{"formula": "triclinic As6Bi17GdTe18", "sg": "P1, #1", "xc": "r2SCAN+rVV10", "remark": "the magnetic order is undecided", "max. atomic moment [μ_B]": 7.03, "saturation magnetization [T]": 0.06, "ferromagnetic stabilization energy relative to the lowest competing magnetic order [meV per magnetic atom]": -1}
{"formula": "hexagonal HgO7Zn6", "sg": "P63, #173", "xc": "r2SCAN+rVV10", "mass density [g/cm^3]": 6.77, "energy relative to competing phases [meV/atom]": 33, "E_coh per atom [eV atom⁻¹]": 3.66}
{"formula": "triclinic Al3Ba4FN2O17SiSr4Y4", "sg": "P1, #1", "xc": "HSE06", "computed Eg [eV]": 4.24}
{"formula": "monoclinic Fe40TiZn7 (001) surface", "sg": "Cm, #8", "xc": "r²SCAN", "E_surf [J m⁻²]": 1.09}
{"formula": "orthorhombic K2W2O7 (potassium ditungstate)", "sg": "Cmc21, #36", "xc": "r²SCAN", "net spin moment [μB per atom]": 0.00}
{"formula": "triclinic Co4Cr2O16Sc3V3", "sg": "P1, #1", "xc": "r²SCAN", "cell volume per atom [Å3/atom]": 10.9}
{"formula": "monoclinic AsSi5V3 (131) surface", "sg": "C2, #5", "xc": "r2SCAN+rVV10", "E_surf [J m⁻²]": 2.02}
{"formula": "hexagonal C6PbTe4TlZr12", "sg": "P-6, #174", "xc": "r²SCAN", "mass density [g/cm^3]": 7.87, "E_coh per atom [eV atom⁻¹]": 6.26, "total density of states (TDOS) at EF [per eV per atom]": 0.312}
{"formula": "tetragonal CuNi11Sn2Te4", "sg": "P4mm, #99", "xc": "r²SCAN", "remark": "the magnetic order is undecided", "net spin moment [μB per atom]": 0.05}
{"formula": "hexagonal Ca3In5Ir", "sg": "P-62m, #189", "xc": "r²SCAN", "cell volume per atom [Å3/atom]": 25.0}
{"formula": "monoclinic Ba2BeIn2Se6 (001) surface", "sg": "Cc, #9", "xc": "r2SCAN+rVV10", "E_surf [J m⁻²]": 0.44}
{"formula": "monoclinic Pd2SbTe3", "sg": "Cm, #8", "xc": "r2SCAN+rVV10", "computed Eg [eV]": 0.00}
{"formula": "orthorhombic Cu2Se3Si", "sg": "Imm2, #44", "xc": "HSE06", "computed Eg [eV]": 0.53}
{"formula": "monoclinic CoNiSi2", "sg": "P21, #4", "xc": "r²SCAN", "net spin moment [μB per atom]": 0.00}
{"formula": "CaPtSi", "sg": "P213", "case": "(210) surface, slab: large", "xc": "the study of adsorption in BEEF-vdW (on RPBE's structures)", "BEEF-vdW error estimate for E_ads(H) [eV]": 0.13, "Bayesian error estimate for the CO adsorption energy (BEEF-vdW) [eV]": 0.24, "BEEF-vdW error estimate for the adsorption energy of H relative to that of CO [eV]": 0.31}
{"formula": "trigonal CoRu2SiTi2", "sg": "P-3m1, #164", "xc": "r²SCAN", "max. atomic moment [μ_B]": 1.26, "saturation magnetization [T]": 0.15, "unsigned degree of spin polarisation at EF [%]": 100, "ferromagnetic stabilization energy relative to the lowest competing magnetic order [meV per magnetic atom]": 19}
{"formula": "WMoO6", "sg": "P21/c", "xc": "r2SCAN+U", "computed Eg [eV]": 2.07}
{"formula": "WCoSi", "sg": "Ama2", "case": "(001) surface, no spin", "xc": "r²SCAN", "E_surf [J m⁻²]": 2.91}
{"formula": "CaGa4", "sg": "C2/m", "case": "(021) surface", "xc": "r²SCAN", "E_surf [J m⁻²]": 0.63}
{"formula": "B20 cobalt monosilicide", "xc": "r2SCAN+rVV10", "mass density [g/cm^3]": 6.90, "energy relative to competing phases [meV/atom]": -111, "E_coh per atom [eV atom⁻¹]": 5.41, "total density of states (TDOS) at EF [per eV per atom]": 0.14, "measured": "density = 6.582 g/cm³ (X-ray)"}
{"formula": "rhombohedral CaO2Y", "sg": "R-3m, #166", "xc": "r²SCAN", "net spin moment [μB per atom]": 0.00}
{"formula": "Mg6Zn7InTe7Se7", "sg": "R3", "xc": "HSEsol", "mass density [g/cm^3]": 4.68, "energy relative to competing phases [meV/atom]": 70}
{"formula": "triclinic ordered LuScGa0.25Al1.75O6", "sg": "P-1, #2", "xc": "HSE06", "remark": "without LO-TO splitting", "highest-frequency Γ mode without LO–TO splitting [cm^-1]": 728}
{"formula": "WZ gallium arsenide", "xc": "r²SCAN", "cell volume per atom [Å3/atom]": 22.8, "measured": "GaAs (F-43m): volume = 22.59 Å³/atom (diffraction)"}
{"formula": "tetragonal Bi5O5Y9", "sg": "P4/n, #85", "xc": "r2SCAN+rVV10", "mass density [g/cm^3]": 7.29, "energy relative to competing phases [meV/atom]": -13, "E_coh per atom [eV atom⁻¹]": 5.82, "total density of states (TDOS) at EF [per eV per atom]": 0.25}
{"formula": "monoclinic ordered K0.5Na0.5GaTe2", "sg": "C2/c, #15", "xc": "r2SCAN+rVV10", "cell volume per atom [Å3/atom]": 32.9}
{"formula": "rhombohedral BiIr4O14Pb3", "sg": "R-3m, #166", "xc": "r²SCAN", "E_f [eV atom⁻¹]": -1.10}
{"formula": "monoclinic Gd4O12Ti3", "sg": "P21/c, #14", "xc": "HSE06", "computed minimum vertical gap between the valence and conduction bands [eV]": 4.19}
{"formula": "hexagonal pentaniobium trisilicide", "case": "He in an interstitial position (He(i))", "xc": "r²SCAN", "single-atom helium binding energy in the host [eV]": -2.06, "effective volume of one added helium atom [Å3]": 3.8, "change in total cell magnetisation on addition of one helium atom [μ_B]": 0.00}
{"formula": "orthorhombic B6FeV", "sg": "Pmn21, #31", "xc": "r²SCAN", "mass density [g/cm^3]": 4.83, "energy relative to competing phases [meV/atom]": 26, "E_coh per atom [eV atom⁻¹]": 6.14, "total density of states (TDOS) at EF [per eV per atom]": 0.26}
{"formula": "orthorhombic BaO8Y5", "sg": "Pmn21, #31", "xc": "r²SCAN", "mass density [g/cm^3]": 5.81, "energy relative to competing phases [meV/atom]": 96, "E_coh per atom [eV atom⁻¹]": 6.81, "total density of states (TDOS) at EF [per eV per atom]": 0.03}
{"formula": "triclinic Pt11Sn12Te12Zn", "sg": "P1, #1", "xc": "r2SCAN+rVV10", "bulk modulus K [GPa]": 103}